Calculated properties

PET-OMAD-S (machine-learned potential) run on Ni3ZnO7 [R-3] finished: V/N = 10.0 Å3/atom
rMS-RPBEl run on HfZr2N3 [P21/m] finished: V/N = 11.9 Å3/atom
PET-MAD-S 1.6 (machine-learned potential) run on BaLaPd2P2 [C2/m] finished: V/N = 22.7 Å3/atom
vdW-DF-C09 run on HfP2O6Cl2 [P-3m1] (remark: doubtful: it relaxed to a cell whose proportions differ from the given one's by over 8%) finished: V/N = 15.2 Å3/atom
PET-MAD-S 1.6+D3(BJ) (machine-learned potential) run on Hg2Zn3S4Se [Cm] finished: V/N = 22.2 Å3/atom
DFT-r2SCAN run on Ta3Mo3C4N2 [P2] finished: V/N = 10.7 Å3/atom
PET-OMat-S (machine-learned potential) run on RuZn3 [I4/mmm] finished: V/N = 13.9 Å3/atom [observed: volume 13.80 Å³/atom (293 K, diffraction)]
DFT-r2SCAN run on Sc5Co4Pd [P4/mmm] finished: V/N = 15.5 Å3/atom
SevenNet-0 (machine-learned potential) run on Hf3N4 [R-3m] finished: V/N = 12.1 Å3/atom [observed: Hf3N4 (I-43d): volume 10.75 Å³/atom (diffraction)]
DFT-PBEsol run on Ga2Al2SbP3 [Pm] finished: V/N = 22.2 Å3/atom
DFT (LDA) run on MnCr3Pt12 [Im-3m] finished: V/N = 14.1 Å3/atom
MACE-MPA-0 (machine-learned potential) run on CoPt [P4/nmm] finished: V/N = 13.5 Å3/atom [observed: CoPt (P4/mmm): volume 13.34 Å³/atom (diffraction)]